Task: estimate the DFT-LDA result for Hg3STe2 in P3m1.
Answer: volume 31 A^3/atom

When BP (F-43m) is measured, the volume is 11.77 Å³/atom (diffraction).
Task: estimate the GFN1-xTB (tight binding) result for zinc-blende boron monophosphide.
Answer: volume 12 A^3/atom